1. AsO8SbV2 (P1): r2SCAN meta-GGA volume 12.0 Å³/atom
2. W2Se3Te (P21/m): PBE+D3(BJ) volume 21.1 Å³/atom
3. InNaPd (F-43m), P = 1.5 GPa: DFT-LDA volume 20.9 Å³/atom
4. B2 CoFe (Pm-3m), at 6 GPa: DFT-LDA volume 10.3 Å³/atom [observed: CoFe (Pm-3m) at ambient pressure: volume = 11.66 Å³/atom (diffraction)]
5. O6Pb2SnTi (P4mm): DFT (PBE) volume 14.7 Å³/atom
6. white tin (elemental tin), (001) biaxial strain, ε = +2%: PET-MAD-S 1.6 (machine-learned potential) volume 28.3 Å³/atom [observed: unstrained Sn (I41/amd): volume = 27.06 Å³/atom (298 K, diffraction)]
7. HfNbNi2 (P4/mmm), P = 9 GPa: PET-OMat-S (machine-learned potential) volume 14.5 Å³/atom
8. PdPtV6 (Pm-3): MACE-MPA-0 (machine-learned potential) volume 13.8 Å³/atom